alpha-copper(I) azide, r2SCAN+rVV10 optimized structure by r2SCAN -> ion-clamped dielectric constant 6.77
Li₂MoO₆Te [P2₁/c] by PBEsol -> heat of formation -1.85 eV atom⁻¹
α-dibismuth trimolybdenum dodecaoxide by r²SCANh -> heat of formation -1.87 eV atom⁻¹
calcium fluoride [Fm3̄m] by r²SCAN0 -> bulk modulus B 92 GPa [experiment: bulk modulus = 86.3 GPa (isothermal)]
CdI2-type cobalt(II) bromide by revPBE (remark: it relaxed far from the starting structure) -> heat of formation -0.32 eV atom⁻¹ [experiment: formation enthalpy = -52.8 kcal/mol, or -0.763 eV/atom (298 K)]
YNiSi3 [Cmmm] by PBE -> longitudinal sound speed c_l 7.08 km/s, speed of sound (shear) 4.27 km/s, Debye temperature T_D 552 K [experiment: Debye temperature = 466 K (orthorhombic Cmmm, single crystal, calorimetric, thermal relaxation calorimetry)]
L12 FePt3 [Pm-3m] by revPBE -> mean atomic volume 15.1 Å3/atom [experiment: volume = 14.42 Å³/atom (diffraction)]
B3 aluminum phosphide by MS2 -> bulk modulus B 92 GPa [experiment: bulk modulus = 95 GPa]